First-principles data

beta-NaFeO2-type MgSiN2, under biaxial strain of -0.5% in the (010) plane by GGA-PBE => lattice constant a 5.282 Å, lattice constant b 6.522 Å, lattice constant c 5.002 Å, density 3.099 g/cm³, mean distance to the nearest neighbour 1.833 Å, shortest distance from N to its first shell of neighbours 1.743 Å [lab value: MgSiN2 (Pna21): a = 5.272, b = 6.473, c = 4.986 Å (300 K, time-of-flight neutron powder diffraction, on the paper's own axes); unstrained MgSiN2 (Pna21): density 3140 kg/m³ (ceramic, 300 K)]
westerveldite (FeAs), under biaxial strain of -3% in the (001) plane by GGA-PBEsol => lattice constant a 5.221 Å, lattice constant b 3.122 Å, lattice constant c 6.120 Å, density 8.706 g/cm³, mean distance to the nearest neighbour 2.284 Å, shortest distance from Fe to its first shell of neighbours 2.284 Å [lab value: FeAs (orthorhombic MnP-type, Pnma): a = 5.439, b = 3.373, c = 6.026 Å (300 K, powder XRD, on the paper's own axes); unstrained FeAs (Pnma): density 7.83 g/cm³]
CuGaBTe4 (space group I-4), -3% uniaxial strain along [001] by GGA-PBE => lattice constant a 5.585 Å, lattice constant c 11.70 Å, density 5.956 g/cm³, mean distance to the nearest neighbour 2.388 Å, shortest distance from Te to its first shell of neighbours 2.295 Å, longest distance from Te to its first shell of neighbours 2.664 Å
Li2TaNbO6 (space group R3, #146), under biaxial strain of -1.2% in the (0001) plane by GGA-PBE => lattice constant a 5.124 Å, lattice constant c 14.04 Å, density 5.986 g/cm³, mean distance to the nearest neighbour 1.927 Å, shortest distance from O to its first shell of neighbours 1.897 Å, longest distance from O to its first shell of neighbours 2.287 Å
Si6CGe5 (space group P3m1, #156), external pressure of 6 GPa by GGA-PBE => lattice constant a 3.759 Å, lattice constant c 18.53 Å, density 3.982 g/cm³, mean distance to the nearest neighbour 2.252 Å, shortest distance from Si to its first shell of neighbours 1.890 Å, longest distance from Si to its first shell of neighbours 2.369 Å
Mn3PtN (space group P-4m2, #115), under biaxial strain of -1.2% in the (001) plane by GGA-PBEsol => lattice constant a 3.805 Å, lattice constant c 3.844 Å, density 11.16 g/cm³, mean distance to the nearest neighbour 2.053 Å, shortest distance from N to its first shell of neighbours 1.906 Å, longest distance from N to its first shell of neighbours 1.922 Å
ordered Sn0.4Ge0.2Si0.4 (space group R3m, #160) by GGA-PBEsol => lattice constant a 4.194 Å, lattice constant c 51.43 Å, density 4.658 g/cm³, mean distance to the nearest neighbour 2.531 Å
Sc4In3N7 (space group R3m) by GGA-PBE => lattice constant a 3.265 Å, lattice constant c 55.40 Å, density 6.064 g/cm³, mean distance to the nearest neighbour 2.287 Å
EuOs2Ga10 (space group Cmcm, #63) by PBE+U => lattice constant a 9.510 Å, lattice constant b 10.13 Å, lattice constant c 9.359 Å
WMo3S4Te4 (space group P3m1, #156) by rVV10 => lattice constant a 3.390 Å, lattice constant c 26.83 Å, density 6.905 g/cm³, mean distance to the nearest neighbour 2.608 Å
Zr2N2ClBr (space group Pmm2, #25), under biaxial strain of -0.8% in the (001) plane by PBE+D3(BJ) => lattice constant a 3.537 Å, lattice constant b 4.083 Å, lattice constant c 8.437 Å, density 4.440 g/cm³, mean distance to the nearest neighbour 2.311 Å, shortest distance from N to its first shell of neighbours 2.128 Å
InGaAlP3 (space group Cm, #8), uniaxial strain ∥ [010]: -4.5% by GGA-PBE => lattice constant a 13.31 Å, lattice constant b 3.811 Å, lattice constant c 5.772 Å, density 3.832 g/cm³, mean distance to the nearest neighbour 2.395 Å, shortest distance from P to its first shell of neighbours 2.365 Å